Simulation summary

## δ-AuSn [P63/mmc], +1% uniaxial strain along [0001]
r2SCAN meta-GGA results
remark: without LO-TO splitting
highest zone-center phonon: 149 cm-1

## Ti₂Ru₄IrAl₃ [P4mm]
PET-OMat-S (machine-learned potential) results
formation energy: -0.79 eV/atom

## silver(II) oxide [P4₂/mmc]
BEEF-vdW results
remark: without LO-TO splitting
highest zone-center phonon: 427 cm-1

## In₃Ga₂AsSb₄ [R3m], uniaxial strain ε = -2.25% along [0001]
SOGGA results
lowest optical phonon at the zone centre (negative if imaginary): 25.04 cm⁻¹

## PbZn₃Hg₂S₅Se [Cm]
r²SCAN+rVV10 results
formation energy: -0.64 eV/atom

## calcium hexafluorosilicate [R-3]
DFT (PBEsol) results
electron effective mass: 0.61 m_e

## Rb₂Li₂SeTe [P4mm]
DFT (PBEsol) results
elastic Debye temperature: 198.2 K

## wurtzite BeO [P63mc], -1% biaxial strain in the (10-10) plane
r2SCAN meta-GGA results
volume: 6.7 Å³/atom
experimental value: unstrained BeO (P63mc): volume 6.90 Å³/atom (diffraction)

## BiTeF [P6₃mc], +2% (0001) biaxial strain, out-of-plane dimension fixed
AM05 results
remark: without LO-TO splitting
highest zone-center phonon: 206 cm-1

## PtPdAgSb [F-43m]
AM05 results
formation energy: -0.24 eV/atom

## rock-salt gallium telluride [Fm-3m], +2.25% biaxial strain parallel to (001)
DFT-LDA results
lowest optical phonon at the zone centre (negative if imaginary): 47.65 cm⁻¹

## MgNi₄Sb [F-43m]
OFR2 results
calculated band gap: 0.00 eV

## Hf₄VS₆Se₄ [P3m1], fixed Hf₄ZrS₆Se₄ cell
rVV10 results
density of states within about 0.4 eV of the Fermi level: 0.237 states/eV per atom
spin polarisation near the Fermi level: 70.32 %
largest spin moment on one atom: 1.300 μB

## VSeCl [C2/m], fixed VSCl cell
r²SCAN+D3(BJ) results
magnetic moment: 0.67 μB/atom

## MnFe₃Al₆ [Amm2]
DFT (PBEsol) results
formation energy: -0.32 eV/atom

## Zr2RuIn [P4/mmm], at 8 GPa
PET-OMAD-S (machine-learned potential) results
lowest optical phonon at the zone centre (negative if imaginary): 104.8 cm⁻¹